DFT results

| Crystal | Symmetry | expt. | Functional | Calculated band gap [eV] |
|---|---|---|---|---|
| La2ScSi2 | #127 | - | r²SCAN+rVV10 | 0.00 |
| GeSe2 | #43 | GeSe2 (amorphous): optical gap 2.2 eV (optical absorption) | HSE06 | 2.48 |
| CaMg28Cr2VO32 | #42 | - | HSE06 | 2.25 |
| Tl2Te3 | #9 | Tl2Te3 (C2/c): band gap 0.7 eV | HSE06 | 0.73 |
| La7Y24VO48 | #148 | - | HSE06 | 3.41 |
| Bi15Mg32CrO72 | #143 | - | HSE06 | 2.12 |
| Tl3BiTe | #11 | - | HSE06 | 0.00 |
| Sc2CuSe | #63 | - | HSE06 | 0.00 |
| Zn3TeS2 | #9 | - | G0W0 with spin-orbit coupling | 2.79 |
| boron subarsenide (B6As) | - | band gap 3.47 eV (0 K, photoluminescence at 8-294 K) | HSE06 | 3.40 |
| CoV16Si7O56 | R-3 | - | r2SCAN | 0.70 |
| beta-Ga2Se3 | - | band gap 1.98 eV (β, 300 K, electrical) | r²SCAN+rVV10 | 1.63 |